Calculated properties

Within WC, ordered Cd0.5Hg0.5S0.5Se0.5 [P3m1] (remark: without LO-TO splitting) is found to have a highest phonon wavenumber at q = 0 (without LO–TO splitting) of 265 cm-1.

antifluorite Na2S [Fm-3m] was studied in DFT (PBE), where its calculated E_gap equals 2.54 eV.

hexagonal close-packed yttrium (+1.5% biaxial strain in the (0001) plane, other dimensions held) was studied in DFT (r2SCAN), where its product of resistivity and electron mean free path in the ab plane equals 17.36 10⁻¹⁶ Ω m², its c-axis resistivity scaling figure of merit (ρ0λ) equals 6.514 10⁻¹⁶ Ω m², its strain energy equals 4.692 meV/atom and its avg. in-plane stress (+ = tension) equals 1.504 GPa.

Within DFT (PBEsol), tetragonal platinum(II) sulfide (at 6 GPa) is found to have a volume of 17.6 Å³/atom. In experiments on PtS (P42/mmc) at ambient pressure, the volume is 18.36 Å³/atom (diffraction).